Simulation summary

[DFT-PBEsol] strontium aluminate (SrAl2O4) in C2: atomic volume = 13.7 Å3/atom; vs expt.: SrAl2O4 (P21): volume 13.71 Å³/atom (diffraction)
[MACE-MPA-0 (machine-learned potential)] In2Ga3P3As2 in R3m: atomic volume = 24.3 Å3/atom
[DFT-PBEsol] BaCaW2O8 in I-4: atomic volume = 14.7 Å3/atom
[AM05] ZrTiAs in I4/mmm, external pressure of 15 GPa: atomic volume = 15.8 Å3/atom
[DFT (r2SCAN)] Al2PAs in P-4m2, at 2 GPa: atomic volume = 21.1 Å3/atom
[PET-OMAD-S (machine-learned potential)] L12 NbRu3 in Pm-3m, +1% uniaxial strain parallel to [001]: atomic volume = 14.3 Å3/atom
[DFT-PBEsol] Ti6ZnGa in Pm-3: atomic volume = 15.6 Å3/atom
[SevenNet-l3i5+D3(BJ) (machine-learned potential)] Li2NaAuO in P4/mmm: atomic volume = 14.3 Å3/atom
[DFT (r2SCAN)] NaAgAl2S4 in I-4, +2% biaxial strain in the (001) plane: atomic volume = 22.0 Å3/atom
[hybrid DFT (HSE06)] D022 TiAl3 in I4/mmm: atomic volume = 15.7 Å3/atom
[rVV10] La2OS2 in P4/nmm: atomic volume = 24.6 Å3/atom
[DFT (r2SCAN)] Sc4Te7Se in Cm: atomic volume = 26.6 Å3/atom